formula	space group	case	functional	result	measured
Ho2Ni2Al	Immm	(001) surface, no spin	r2SCAN	E_surf 1.31 J/m2	-
ordered CuGaTe1.5Se0.5	C2	temperature: 300	Boltzmann equation in PET-MAD, on a structure that the potential relaxed and DFT didn't	mean LTC at 300 K (phonon Boltzmann equation, machine-learned force field) 9.37 W/(m K); largest eigenvalue of the κl tensor at 300 K (MLIP + BTE) 10.07 W/(m K); MLIP-BTE phonon thermal conductivity at 300 K, minimised over all directions 8.99 W/(m K); max/min LTC anisotropy at 300 K (MLIP-BTE) 1.12; isotopically pure mean κL at 300 K (MLIP, BTE) 9.54 W/(m K); relative coherence contribution to the lattice thermal conductivity at 300 K (BTE, machine-learned potential) 0.76 %	-
Y3C	Immm	-	isotropic Eliashberg theory in r²SCAN	superconducting Tc within the isotropic approximation to Eliashberg theory 4.1 K	-
Sr6ZrO8	Fm-3m	-	r2SCAN	net magnetization 0.00 μB per atom	-
KSbS2	C2/c	-	HSE06, on the structure from r²SCAN+rVV10	ε∞ (HSE06) 5.13	-
TlNdTe4	P4/nbm	-	r²SCAN+rVV10	density ρ 6.96 g/cm3; decomposition energy (negative if stable) 14 meV atom⁻¹	-
In2SnSe	I-42d	-	r2SCAN	phonon mean-free-path at a normalised accumulated thermal conductivity of 0.5 at 300 K (Peierls–Boltzmann equation, r²SCAN) 97.6 nm; four-phonon contribution to the total scattering rate of heat-carrying phonons at 300 K (BTE, r2SCAN) 17.0 %	-
triiron aluminide	Fm-3m	-	r2SCAN	net magnetization 1.85 μB per atom	saturation moment per atom = 1.3 μB
Ti2CSb	P6_3/mmc	-	Eliashberg theory (on r²SCAN's linear response, with PBEsol's spin-orbit correction)	linear specific heat coefficient γel (r2SCAN, incl. any SOC correction) 9.59 mJ/(mol K²); superconducting transition temperature from anisotropic Eliashberg theory in r2SCAN, including any correction for spin-orbit coupling 2.9 K; electron-phonon coupling constant λ 0.56; isotropic Eliashberg Tc (r2SCAN, SOC-corrected where applicable) 2.4 K; intrinsic London penetration depth from r²SCAN, with any correction for spin-orbit coupling 51 nm; ξ0 (clean limit, r2SCAN + any SOC correction) 163 nm	-
La3SbO	Pm-3m	-	Ziman's formula (on r²SCAN's electron-phonon coupling, with PBEsol's spin-orbit correction)	r2SCAN phonon-limited temperature coefficient of resistivity α at 300 K with any correction for spin-orbit coupling 0.348 % per K	-
Cu2CdSiTe2S2	Fmm2	-	r2SCAN	r2SCAN Boltzmann-transport lattice thermal conductivity κl along the best-conducting direction at 300 K 2.72 W/(m K)	-
Ca2LaCu6	P6/mmm	-	r2SCAN	spectral width of the hyperbolic region 0.00 eV; C*ab 10; L* colour parameter 79.6; colour coordinate a* 7; CIELAB b* 7; lowest principal plasma energy 4.03 eV	-
pseudobrookite-type magnesium dititanate	-	temperature: 300	Boltzmann equation in r²SCAN+U	average lattice thermal conductivity at 300 K (r2SCAN+U) 10.86 W/(m K); lattice thermal conductivity along the least conductive direction at 300 K (BTE, r2SCAN+U) 10.20 W/(m K); ratio of maximum to minimum directional lattice thermal conductivity at 300 K from the Boltzmann transport equation with r2SCAN+U 1.14; mean phonon Γ/ω at 300 K (r2SCAN+U BTE) 2.59 %; off-diagonal share of the phonon thermal conductivity at 300 K in an r2SCAN+U BTE calculation 6.23 %	-
NbMo3	Fm-3m	-	PBEsol	minimum eigenvalue of the electron-phonon resistivity tensor ρe-ph at 300 K 5.60 μΩ·cm; electrical resistivity anisotropy ratio (max/min) 1.00; phonon contribution to the electrical resistivity at 77 K (Ziman formula) 0.57 μΩ·cm; phonon-limited temperature coefficient of resistivity α (300 K) 0.385 % per K; electron mean free time in the Drude model at 300 K 14.6 fs; DFT-PBEsol intraband plasma frequency 7.74 eV	-
(105)-oriented Pr2Pd4P3 surface	I-4m2	-	r2SCAN	E_surf 1.27 J/m2	-
Sr3Ga2As4	C2/c	-	r²SCANh	E_f -1.08 eV per atom	-
SrRuO4	I4_1/a	-	r²SCAN+U	largest atom-resolved magnetic moment 0.81 μ_B; magnetization 0.00 T; ferromagnetic stabilization energy relative to the lowest competing magnetic order -6 meV per magnetic atom	-
Mg3Si4O10(O2)	Cc	-	AMSET (on r²SCAN's bands)	μe in the photodiode 0.6 cm²/Vs; μh (photodiode) 0.0 cm²/Vs	-
Ag2In2Te3Se	C2	-	r2SCAN	compression modulus 43 GPa	-
stannite Cu2CdSnTe4	-	-	r2SCAN	density ρ 5.96 g/cm3; decomposition energy (negative if stable) 10 meV atom⁻¹; E_coh 2.92 eV per atom	density = 6.127 g/cm³ (stannite, 300 K, X-ray)
MnFeCo6	Amm2	-	r2SCAN	median-to-maximum ratio of the plasma frequencies along the three principal axes 1; solar absorptance αs (flat surface) 35 %; visible light transmission (VLT) at 10 nm film thickness 21 %; plasmonic quality factor −ε1/ε2 at 633 nm 0.08; reflectance R at λ = 633 nm 56 %; absolute reflectance anisotropy between polarizations at 633 nm 2 points	-
Mg5NiO6	C2/m	-	HSE06	calculated band gap 5.65 eV	-
pseudowollastonite-type strontium germanate	C2/c	-	derived from AMSET without the carriers' screening of phonons (r²SCAN's bands fitted to HSE06's, with spin-orbit coupling), and from the phonons' Boltzmann equation (r²SCAN)	maximum n-type thermoelectric figure of merit at 900 K (κL scaled from 300 K) 0.1517	-
NaGdTiO4	Pbcm	-	r²SCAN+U	minimum optical vibrational frequency -83 1/cm	-
NaSn4Te5	Immm	-	r²SCAN+rVV10	net magnetization 0.00 μB per atom	-
orthorhombic dicalcium silicide	-	-	HSE06	calculated smallest valence-to-conduction band separation at the same k-point 0.67 eV	band gap = 0.9 eV (298 K, from conductivity slope or optical absorption edge, not stated which)
rock-salt mercury polonide	-	-	r²SCAN+rVV10	V/N 29.8 Å³ per atom	volume = 30.52 Å³/atom (diffraction)
ZnPtF6	R-3	-	r2SCAN	calculated band gap 2.71 eV	-
rock-salt lanthanum monosulfide	Fm-3m	-	r2SCAN	E_f -2.44 eV per atom	formation enthalpy = -472 kJ/mol (298 K, solution calorimetry)
MgAl2GeN4	I-42m	-	r2SCAN	r2SCAN Boltzmann-transport lattice thermal conductivity κl along the best-conducting direction at 300 K 93.58 W/(m K); lattice thermal conductivity enhancement on isotopic purification at 300 K (r2SCAN) 13.3 %	-
Ag2CdSiTeSe3	Cm	-	ensemble Monte Carlo (on r²SCAN's valleys corrected by HSE06)	electron drift velocity reduction from E_peak to 2E_peak 25 %; electron vd,max 1.62 10⁷ cm/s; field E at which electron vd reaches 90% of v_max 15 kV/cm; Monte Carlo electron mobility along the field 1000 cm²/Vs; threshold field Eth for peak electron velocity 20 kV/cm; mean electron energy ⟨E⟩ (F = 100 kV/cm) 0.823 eV	-
ScGaO3	P6_3cm	-	G0W0 with the Bethe-Salpeter equation (from r²SCAN)	calculated optical bandgap at the G0W0/BSE level 5.24 eV; G0W0-BSE energy of the first direct exciton 5.32 eV; calculated exciton binding energy included in the optical gap 0.28 eV	-